Simulation summary

Calculations on an ultrathin sheet of WSeTe (biaxially strained in plane by +0.8%) with DFT (PBE) (remark: without LO-TO splitting) yield a highest phonon wavenumber at q = 0 (without LO–TO splitting) of 271 cm-1.

With DFT (PBE), we obtain for SnPbSSe [R3m, no. 160] (remark: without LO-TO splitting) a highest phonon wavenumber at q = 0 (without LO–TO splitting) of 181 cm-1.

With DFT (PBEsol), we obtain for PbInLi2 [Fm-3m, no. 225] (remark: without LO-TO splitting) a highest phonon wavenumber at q = 0 (without LO–TO splitting) of 279 cm-1.

With DFT (PBE), we obtain for ZnMg3O4 [Pm-3m, no. 221] (under biaxial strain of -1.6% in the (001) plane) (remark: without LO-TO splitting) a highest phonon wavenumber at q = 0 (without LO–TO splitting) of 534 cm-1.

With PET-OMat-S (machine-learned potential), we obtain for Ta3SbO10 [Amm2, no. 38] (remark: without LO-TO splitting) a highest phonon wavenumber at q = 0 (without LO–TO splitting) of 983 cm-1.

Calculations on In3PAsN [Pm, no. 6] with MACE-MPA-0 (machine-learned potential) (remark: without LO-TO splitting) yield a highest phonon wavenumber at q = 0 (without LO–TO splitting) of 451 cm-1.

Calculations on Mg2ZnO3 [P-3m1] (+2% biaxial strain in the (0001) plane, other dimensions held) with DFT (PBEsol) (remark: without LO-TO splitting) yield a highest phonon wavenumber at q = 0 (without LO–TO splitting) of 590 cm-1.

With DFT (PBE), we obtain for PtS [P42/mmc] (-0.75% biaxial strain in the (001) plane) (remark: without LO-TO splitting) a highest phonon wavenumber at q = 0 (without LO–TO splitting) of 454 cm-1.

In the lab, InN (F-43m) shows a highest zone-centre phonon of 457 cm⁻¹ (film, Raman scattering). Calculations on rocksalt InN with MACE-MPA-0 (machine-learned potential) (remark: without LO-TO splitting) yield a highest phonon wavenumber at q = 0 (without LO–TO splitting) of 212 cm-1.

With rVV10, we obtain for NiCu2Al [F-43m] (at 1.5 GPa) (remark: without LO-TO splitting) a highest phonon wavenumber at q = 0 (without LO–TO splitting) of 302 cm-1.

With GFN1-xTB (tight binding), we obtain for WMoS2Se2 [P3m1] (+4.5% biaxial strain in the (0001) plane, other dimensions held) (remark: without LO-TO splitting) a highest phonon wavenumber at q = 0 (without LO–TO splitting) of 391 cm-1.

Calculations on CdLi [Fd-3m, no. 227] (at the lattice parameters of LiAl) with DFT (PBEsol) (remark: without LO-TO splitting) yield a highest phonon wavenumber at q = 0 (without LO–TO splitting) of 392 cm-1.